HSE06@PBE gives SrAu2Se4 (#88) a calculated minimum direct band gap of 0.951 eV. r2SCAN gives V6As5P (#189) a D(E) averaged from about 0.4 eV below to about 0.4 eV above EF of 0.663 states/eV per atom. RPBE gives a nanosheet of In2Ga2SSe3 a me* of 0.23 m_e. r2SCAN gives ScCu2InO4 (#164) a volume per atom of 13 Å^3/atom. PBE predicts that ZrTi2N3 (#164) (on the lattice of ZrV2N3) has a D(E) averaged from about 0.2 eV below to about 0.2 eV above EF of 0.351 states/eV per atom. MACE-MPA-0 (machine-learned potential) gives MoCo2B4 (Immm) a volume per atom of 8 Å^3/atom. When it is measured, the volume is 8.34 Å³/atom (diffraction). PET-MAD-S 1.6+D3(BJ) (machine-learned potential) gives TiO2 (#227) a volume per atom of 24 Å^3/atom. When TiO2 (P42/mnm) is measured, the volume is 10.38 Å³/atom (diffraction). LDA predicts that a nanosheet of Nb3WS4Se4 (+2% uniaxial strain in its plane, at right angles to a shortest lattice vector) has a D(E) averaged from about 0.2 eV below to about 0.2 eV above EF of 0.625 states/eV per atom, a strain energy of 3.602 meV atom⁻¹ and a uniaxial stress (tension positive) of 2.010 N/m. optB86b-vdW predicts that BaMgSTe (#160) has a calculated minimum direct band gap of 1.781 eV. PBEsol predicts that CaC2-type BaO2 (remark: without LO-TO splitting) has a highest phonon wavenumber at q = 0 (without LO–TO splitting) of 915 cm-1. In the lab, it shows a highest zone-centre phonon of 843 cm⁻¹ (powder, Raman). rev-vdW-DF2 predicts that ordered GeS0.5Se0.5 (#31) (-1.5% uniaxial strain along [100], other dimensions held) has an average nearest-neighbor distance of 2.506 Å, a minimum first-shell distance around S of 2.444 Å and a maximum distance from S to its first-shell neighbors of 2.482 Å. LDA gives B2 AuCd (Pm-3m) (+1% biaxial strain in the (110) plane) a D(E) averaged from about 0.2 eV below to about 0.2 eV above EF of 0.234 states/eV per atom, a ⟨vF⟩ of 15.56 10⁵ m/s, a strain energy of 2.053 meV atom⁻¹ and a direction-averaged in-plane stress σip (positive for tension) of 2.143 GPa.